DFT results

Calculations on cubic Ag2O (uniaxial strain ∥ [110]: +1.5%, transverse dimensions constant) with PBE (remark: doubtful: the gap is so narrow that the bands may be crossed or inverted) yield a calculated minimum direct energy gap of 0.034 eV. Experimentally, unstrained Ag2O (Pn-3m) has a band gap of 1.4 eV (direct, approximate).
Calculations on MnP-type PdGe (uniaxial strain ε = -1% along [100]) with SevenNet-0 (machine-learned potential) yield a V/N of 16.6 Å^3/atom. Measurements on unstrained PdGe (Pnma) find a volume of 15.75 Å³/atom (diffraction).
With rSCAN, we obtain for a sheet of FePTe3 a calculated bandgap of 0.40 eV.
With PBE+D3(BJ), we obtain for monoclinic BaSb2 in P2_1/m a V/N of 34.2 Å^3/atom.
Calculations on a sheet of InGaSSe (in-plane uniaxial ε = +2.4%, ⊥ shortest lattice translation) with PBE yield an energy relative to the unstrained structure of 2.600 meV/atom and a uniaxial membrane stress (negative in compression) of 1.236 N/m.
Calculations on 1T-VTe2 in P-3m1 with LDA (VWN) yield a DOS within ~0.2 eV of EF of 0.895 states/eV per atom, an average Fermi velocity of 2.895 10⁵ m/s and a largest local spin magnetic moment μ_spin of 0.001 μB.
With PBEsol, we obtain for orthorhombic Cu3Pt in Imm2 (lattice fixed to that of Ru3Pt) an avg. NN distance rNN of 2.661 Å and an avg. NN distance at the Cu site (12 neighbors) of 2.688 Å.
With PBE, we obtain for rhombohedral ordered AlP0.5As0.5 in R3m a lowest zone-center optical phonon frequency (negative if imaginary) of 90.15 1/cm.
Calculations on rhombohedral AsI3 in R-3 with r²SCAN yield an effective mass of electrons of 0.70 m0.
With LDA, we obtain for a sheet of WSeTe (remark: doubtful) an electron affinity of 4.23 eV.
Calculations on trigonal AlBNP in P3m1 ((0001)-plane biaxial strain: -2%) with PBE yield a V/N of 11.2 Å^3/atom.
Calculations on TaNb5P6 in R32 (at 3 GPa) with BLYP yield a DOS within ~0.4 eV of EF of 0.357 states/eV per atom.
With LDA, we obtain for tetragonal Ge2HfNbO6 in P4/mmm a DOS within ~0.2 eV of EF of 0.360 states/eV per atom.
With r²SCAN, we obtain for IrMoO5 in Amm2 (+1.2% biaxial strain in the (001) plane) a V/N of 13.3 Å^3/atom.
With HSE06+D3(BJ), we obtain for MgCdH3F in Amm2 (on the lattice of MgHgH3F) a calculated minimum direct energy gap of 3.404 eV.
Calculations on monoclinic GeSi2N4 in P2_1/m with HSE06@PBE yield a calculated minimum direct energy gap of 5.481 eV.
With PBEsol, we obtain for HfZr2GeO8 in I-4 (+0.5% biaxial strain in the (001) plane) an energy relative to the unstrained structure of 0.754 meV/atom and an average in-plane stress (tensile positive) of 2.495 GPa.
With BLYP, we obtain for beta-NaS in P6_3/mmc an effective mass of electrons of 0.45 m0.
Calculations on a sheet of SnCdSSe (biaxially strained in plane by -0.8%) with LDA (remark: doubtful) yield an E_vac − EF of 4.10 eV.
With PBE, we obtain for RbSrLaTeO6 in F-43m (+0.8% biaxial strain in the (111) plane) (remark: doubtful: the cells may differ in a second way, such as a distortion that only some of them made, so their differences needn't come from the stated change) an energy relative to the unstrained structure of -2.113 meV/atom and an average in-plane stress (tensile positive) of 0.070 GPa.
With PBE, we obtain for cubic K2SnCl6 (+2.25% equibiaxial strain in (001), other strain components zero) (remark: without LO-TO splitting) a highest-frequency Γ mode without LO–TO splitting of 290 1/cm. In experiments on unstrained K2SnCl6 (Fm-3m), the highest zone-centre phonon is 322 cm⁻¹ (powder, Raman spectroscopy).
Calculations on Ba3Ga3Si2NbO14 in P321 with PBEsol yield a calculated minimum direct energy gap of 3.631 eV.
Calculations on monoclinic Co2Pt2GeSi3 in Pm with PBEsol yield an E_f of -0.64 eV per atom.
Calculations on Ba2LaSbO6 in C2/m with r²SCAN yield a calculated bandgap of 4.64 eV.
With revPBE, we obtain for monoclinic ordered Sn0.5Ge0.5S in Cm an E_f of -0.29 eV per atom.
Calculations on trigonal GePb2C2Sn in P3m1 with PBEsol yield a DOS within ~0.2 eV of EF of 0.405 states/eV per atom.
Calculations on MnFePt6 in Fm-3m (on the lattice of MnFeNi6) with PBE (remark: doubtful) yield a DOS within ~0.2 eV of EF of 0.920 states/eV per atom and a largest local spin magnetic moment μ_spin of 3.127 μB.
With WC, we obtain for tetragonal ordered Zr0.5Hf0.5N in P4/mmm (lattice fixed to that of ZrTiN2) a DOS within ~0.2 eV of EF of 0.290 states/eV per atom and an average Fermi velocity of 10.57 10⁵ m/s.
With PBE+D3(BJ), we obtain for trigonal ordered Hg0.5Zn0.5S in P3m1 an effective mass of electrons of 0.08 m0.
Calculations on half-Heusler MgAuSn in F-43m with PET-OMAD-S (machine-learned potential) yield an arithmetic mean of the Voigt and Reuss shear moduli of 30.82 GPa, a Young's modulus (Voigt–Reuss–Hill average) of 80.93 GPa, a C11 of 104.7 GPa, a C12 of 55.63 GPa, a C44 of 35.89 GPa and a ν (Hill average) of 0.313.
Calculations on Sc2InBN4 in P2/m with PET-MAD-S 1.6 (machine-learned potential) yield a V/N of 12.9 Å^3/atom.
Calculations on trigonal Zr3Mo2VN6 in P3m1 with SevenNet-l3i5 (machine-learned potential) yield a bulk modulus B0 of 295 GPa.